First-principles data

According to r2SCAN, AcRbS2 [P6_3/mmc, no. 194] has a lowest zone-center optical phonon frequency (negative if imaginary) of 29.29 1/cm, an average ε_∞ of 4.037, a polarization-averaged long-wavelength refractive index of 2.009 and a birefringence (n_e − n_o) of -0.188.
At the MS2 level, CoRu2W [P4/mmm, no. 123] shows a formation enthalpy of -0.03 eV per atom.
At the BEEF-vdW level, SeTeZr [C2/m, no. 12] (+1.6% [100] uniaxial strain) shows a near-Fermi-level density of states (DOS, window half-width ≈ 0.2 eV) of 0.145 states/eV per atom.
At the HSE06+D3 level, NO2 [P-1, no. 2] (remark: doubtful: two programs disagree under rVV10) shows a mean atomic volume of 13.5 A^3/atom. Experiment gives NO2 (P21/c) a volume of 13.54 Å³/atom (228 K, diffraction).
According to HSE06, Mo3Nb2Ti [Cmmm, no. 65] has a formation enthalpy of -0.06 eV per atom.
According to PBEsol, C2MgMnO6 [R-3, no. 148] has a largest local magnetic moment (spin contribution) of 4.345 μB.
At the PBE0+SOC level, As2Ga7Sb5 [R3m, no. 160] (external pressure of 1 GPa) shows a computed VBM–CBM gap of 0.59 eV.
According to HSE06, AgInI4 [I-4] (at 3 GPa) has a computed E_g (direct) of 2.542 eV.
At the HSE06 level, Nb2Ag [I4/mcm] (remark: doubtful: it includes the strain energy of another functional's geometry) shows a formation enthalpy of 0.54 eV per atom.
According to GFN1-xTB (tight binding), CSi3 [P-3m1, no. 164] (+3% [11-20] uniaxial strain) has a lowest zone-center optical phonon frequency (negative if imaginary) of 55.92 1/cm.
According to PBEsol, Nb2Ru [I4/mcm] has a C33 of 294.2 GPa, a C44 of 36.07 GPa, a Poisson's ratio (Voigt–Reuss–Hill average) of 0.407, a v_L (polycrystal) of 5.366 km/s, an isotropic aggregate V_S of 2.122 km/s and a θ_D from the mean sound velocity of 279.2 K.
At the r2SCAN level, Pb3MgS3Se [R3m] shows a mean atomic volume of 25.0 A^3/atom.
At the r2SCAN level, Gd2O7Si2 [C2/m, no. 12] shows a total magnetic moment per atom of 1.27 μB per atom.
At the PBEsol level, HfO4Zr [P-4m2, no. 115] shows a lowest zone-center optical phonon frequency (negative if imaginary) of 98.33 1/cm, a lattice thermal conductivity (κ_xx + κ_yy + κ_zz)/3 at room temperature of 4.115 W/m·K, a lattice contribution to the thermal conductivity normal to the c axis at room temperature of 4.488 W/m·K, a lattice thermal conductivity parallel to c (300 K) of 3.371 W/m·K and a Tr(κ_L)/3 at room temperature with zero isotopic mass variance of 4.121 W/m·K.
At the optB88-vdW level, Nb8TaW [P-1, no. 2] (remark: doubtful: it includes the strain energy of another functional's geometry) shows a WNb4–TaNb4 mixing energy (C2/m endmembers as reference) of -5.388 meV per atom.
According to TM, Al3In2IrSc3 [P-62m, no. 189] has a computed VBM–CBM gap of 0.00 eV.